Calculated properties

| Compound | Space group | measured | Functional | Result |
|---|---|---|---|---|
| Hf<sub>2</sub>NbAl | P4/mmm | - | r²SCAN | bulk modulus 121 GPa |
| YZr3N4 | Pm-3m | - | r²SCAN | unscreened plasma energy of free electrons 7.42 eV; lowest plasmon 2.71 eV; width of clear window above plasmon 0.15 eV; plasmonic quality −ε1/ε2 at 633 nm 8.6; sunlight absorbed by an opaque piece 19 %; daylight through a 10 nm film 83 % |
| SrMgSb<sub>2</sub> | I4/mmm | - | r2SCAN+rVV10 | absorption of a small sphere in water (400 to 700 nm) 9.0 μm²/μm³; absorption of a small sphere in water (700 to 1350 nm) 15 μm²/μm³ |
| HgBr2 | Cmc21 | volume 32.73 Å³/atom (diffraction) | r2SCAN+rVV10 | volume 31.5 Å³/atom |